{"formula": "ScTe", "sg": "Fm-3m, cubic", "case": "keeping the ScSe lattice", "xc": "GGA-PBEsol", "remark": "without LO-TO splitting", "highest Γ-point phonon frequency [1/cm]": 313}
{"formula": "HgCdSTe", "sg": "P3m1, trigonal", "case": "under uniaxial strain of -0.5% in the [0001] direction", "xc": "PBE+D3(BJ)", "remark": "without LO-TO splitting", "highest Γ-point phonon frequency [1/cm]": 255}
{"formula": "2H-GaSb", "case": "under uniaxial strain of -0.5% in the [11-20] direction", "xc": "PW91", "remark": "without LO-TO splitting", "highest Γ-point phonon frequency [1/cm]": 217, "measured": "GaSb (F-43m): highest zone-centre phonon = 226 cm⁻¹ (by Raman scattering, on a bulk sample)"}
{"formula": "Al3P2As", "sg": "P3m1, trigonal", "case": "-3.6% (0001) biaxial strain, out-of-plane dimension fixed", "xc": "GGA-PBEsol", "remark": "without LO-TO splitting", "highest Γ-point phonon frequency [1/cm]": 469}
{"formula": "Zr2SrBaO6", "sg": "P4/mmm, tetragonal", "xc": "PET-MAD-S 1.6 (machine-learned potential)", "remark": "without LO-TO splitting", "highest Γ-point phonon frequency [1/cm]": 752}
{"formula": "Sr2CP2Cl2", "sg": "C2/m, monoclinic", "xc": "PW91", "remark": "without LO-TO splitting", "highest Γ-point phonon frequency [1/cm]": 1276}
{"formula": "LiRuCd2", "sg": "Fm-3m", "xc": "PET-OMAD-S (machine-learned potential)", "remark": "without LO-TO splitting", "highest Γ-point phonon frequency [1/cm]": 337}
{"formula": "GeSi3", "sg": "R3m, rhombohedral", "case": "+4.5% (0001) biaxial strain, out-of-plane dimension fixed", "xc": "GFN1-xTB (tight binding)", "remark": "without LO-TO splitting", "highest Γ-point phonon frequency [1/cm]": 360, "measured": "Si0.75Ge0.25 (diamond-type random alloy, Fd-3m): highest zone-centre phonon = 502 cm⁻¹ (film, 300 K, Raman scattering)"}
{"formula": "ReO3-type WO3", "case": "under uniaxial strain of -0.5% in the [110] direction", "xc": "GGA-PBE", "remark": "without LO-TO splitting", "highest Γ-point phonon frequency [1/cm]": 576}
{"formula": "ScHf3Al12", "sg": "P4mm", "xc": "SevenNet-l3i5 (machine-learned potential)", "remark": "without LO-TO splitting", "highest Γ-point phonon frequency [1/cm]": 302}
{"formula": "Nb7TaP8", "sg": "P2/m, monoclinic", "xc": "MACE-MPA-0 (machine-learned potential)", "remark": "without LO-TO splitting", "highest Γ-point phonon frequency [1/cm]": 373}
{"formula": "SiGe", "sg": "Ama2, orthorhombic", "xc": "Tersoff (force field)", "remark": "without LO-TO splitting", "highest Γ-point phonon frequency [1/cm]": 497, "measured": "Si0.5Ge0.5 (diamond-type random alloy, Fd-3m): highest zone-centre phonon = 490 cm⁻¹ (film, 300 K, Raman scattering)"}